Computed values

When chalcopyrite MgSiAs2 (I-42d) is calculated with DFT-HSE06, the second-order elastic constant C44 is 47.38 GPa, the Poisson's ratio (Voigt–Reuss–Hill average) is 0.290, the longitudinal wave speed cL in a polycrystal is 5.534 km/s, the isotropic aggregate VS is 3.009 km/s and the elastic Debye temperature θD is 349.7 K.
We ran PBEsol+DMFT on a (100) slab of AlTiZrSc (P4/nmm, No. 129) (4.2 Å thick film) and found that its largest persistent d-electron local moment in the paramagnet is 0.286 μ_B, its largest instantaneous d-shell magnetic moment is 1.684 μ_B and its quasiparticle mass renormalisation is 1.089.
When Au at the Rh position (site 1 of 3) in Pt4Rh5Ir (P4/mmm, No. 123) (20% Au doping) is calculated with optB88-vdW, the electronic DOS in a window of about ±0.4 eV centered on the Fermi energy is 1.481 states/eV per atom.
We ran DFT-r2SCAN on a neutral B interstitial in Hf5IrNi2 (Fmmm) (32-atom cell) and found that its largest displacement of a host atom is 0.457 angstrom.
When a neutral missing As atom (9-fold site) in Ni3PdTiZr2As4 (P1, No. 1) (33 atoms per supercell, pure elements as reference) is calculated with DFT-PBEsol, the formation enthalpy is 3.37 eV.
We ran DFT-PBEsol on CrCo4Rh4 (Cm) (remark: doubtful) and found that its magnetic moment per atom is 0.55 μB per atom.
When mercury selenide (Pmmn, No. 59) is calculated with Stillinger-Weber (force field), the cell volume per atom is 32.3 Å3/atom. In experiments on HgSe (F-43m), the volume is 27.98 Å³/atom (diffraction).
When Au at the Pt position in Al6PtTb2Si4 (R-3m, No. 166) (1 out of 4) is calculated with DFT-PBEsol, the lattice constant a is 4.137 angstrom, the c lattice constant is 50.33 angstrom, the average distance from the impurity site to the 8 nearest atoms is 2.575 angstrom and the ΔV/V (per-atom volumes) is 0.296 %.
When In at the Ga position in AlGaBa (P4/nmm, No. 129) (1 out of 8) is calculated with PBEsol+D3(BJ), the calculated energy of the lowest unoccupied state relative to the highest occupied state is 0.000 eV.
We ran DFT-HSE06 on Zn at the Cu position in CuV5 (C2/m, No. 12) (1 out of 4) and found that its electronic DOS in a window of about ±0.4 eV centered on the Fermi energy is 0.685 states/eV per atom.
We ran DFT-HSE06 on a (010) slab of La4N2O3 (C2/m, No. 12) (3.7 Å thick film) and found that its surface formation energy is 0.79 J m-2.
We ran DFT (LDA) on a (11-20) slab of Ir3Si2 (P-3m1, No. 164) (4.0 Å thick film) and found that its electronic DOS in a window of about ±0.2 eV centered on the Fermi energy is 1.019 states/eV per atom.
We ran DFT-HSE06 on Ga6P5Sb (Cm) and found that its calculated bandgap energy is 1.13 eV.
We ran r2SCAN+SOC on Ga at the Al position in AlPdPt2 (P4/mbm, No. 127) (1 out of 8) and found that its substitution energy is 0.84 eV.
We ran r2SCAN+rVV10 on Ru at the Co position (next to 6 Co, 2 Pd and 4 Pt) in PdPt2Co5 (I4/mmm, No. 139) (1 out of 20) (remark: doubtful: the cells may differ in a second way, such as a distortion that only some of them made, so their differences needn't come from the stated change) and found that its total spin magnetic moment of the cell is 44.26 μ_B.
When a neutral missing W atom in WTiCrN3 (P3m1, No. 156) (24-site supercell) is calculated with DFT-PBEsol, the electronic DOS in a window of about ±0.4 eV centered on the Fermi energy is 0.600 states/eV per atom.
When Mo at the P position in CuPN2 (I-42d, No. 122) (6.25% Mo doping) is calculated with PBEsol+DMFT, the largest persistent d-electron local moment in the paramagnet is 0.886 μ_B and the largest instantaneous d-shell magnetic moment is 1.795 μ_B.
When a (100) slab of AlGaBaTe4 (P4/nbm, No. 125) (8.4 Å thick film) is calculated with BEEF-vdW, the EA is 4.11 eV.
When a 2D form of In2Ca2S5 (P-3m1, No. 164) (2 monolayers) is calculated with rVV10, the mh* (harmonic average over directions) is 0.495 m_0.
When In at the Sn position (site 1 of 4) in ordered SnS0.5Se1.5 (P3m1, No. 156) (1 out of 12) is calculated with PET-MAD-S 1.6 (machine-learned potential) (remark: doubtful: it includes the strain energy of another functional's geometry), the substitution energy is 0.24 eV.
We ran r2SCAN+SOC on a (10-10) slab of Al3In2RhY3 (P-62m, No. 189) (6.2 Å thick film) and found that its surface formation energy is 1.24 J m-2.
We ran r2SCAN+SOC on a neutral N interstitial in Ba2MgAg3Sn4 (P-4m2) (30-atom cell, from the pure elements) (remark: doubtful: it includes the strain energy of another functional's geometry) and found that its formation enthalpy is 0.91 eV.
When ZnMo2Ti3 (P4/mmm, No. 123) is calculated with AM05 (remark: doubtful: the average over energy may be far from the value at the Fermi level itself, and can even change the other way), the electronic DOS in a window of about ±0.2 eV centered on the Fermi energy is 1.191 states/eV per atom.
We ran HSE12 on Cr at the Fe position in hexagonal iron germanide (1 out of 18) (remark: doubtful) and found that its total spin magnetic moment of the cell is 44.88 μ_B.
We ran DFT-PBEsol on a (110) slab of Co4Cr (I4/m, No. 87) (11.6 Å thick film) (remark: doubtful) and found that its mean NN distance is 2.393 angstrom, its distance between the top and bottom atomic planes of the slab is 10.62 angstrom and its minimum distance between any two atoms is 2.346 angstrom.
When Si at a substitutional site (14-fold site) in A15 chromium (1 out of 32) is calculated with r2SCAN+rVV10, the substitution energy is -0.73 eV.
When As at the O position (next to 1 Sn and 2 Ti) in TiSn2O4 (P4_2/mbc, No. 135) (1 out of 16) is calculated with ωB97X (remark: doubtful: a hybrid seldom loses a moment, so this one has probably kept a false state from its start), the calculated largest energy gap near the Fermi level is 1.441 eV, the calculated energy of the lowest unoccupied state relative to the highest occupied state is 0.000 eV, the total spin magnetic moment of the cell is 0.000 μ_B and the maximum spin magnetic moment on a single atom is 0.000 μ_B. In experiments on TiSn2O4 (P42/mbc), the optical gap is 1.5 eV (roughly, the onset of the photovoltage, at an unstated temperature, by surface photovoltage spectroscopy, on a powder).
We ran SCAN+rVV10 on Sb2TeSeBr2 (Pm, No. 6) and found that its E_mix (ref. SbTeBr and SbSeBr, both P3m1) is 4.383 meV/atom.
When a (110) slab of AlAg2Y3 (P4/mmm, No. 123) (10.1 Å thick film) is calculated with PET-OMAD-S (machine-learned potential), the surface formation energy is 1.01 J m-2.
We ran DFT-PBEsol on In3MgLa3Sr (R3m, No. 160) and found that its cell volume per atom is 30.3 Å3/atom.
We ran DFT-HSE06 on Cl substituting for N in Mn7PdN2 (P4/mmm) (1 in 8) and found that its maximum spin magnetic moment on a single atom is 4.158 μ_B.
We ran optB88-vdW on ordered Cs0.25Rb0.25K0.5NaSe (I4mm, No. 107) and found that its cell volume per atom is 30.4 Å3/atom.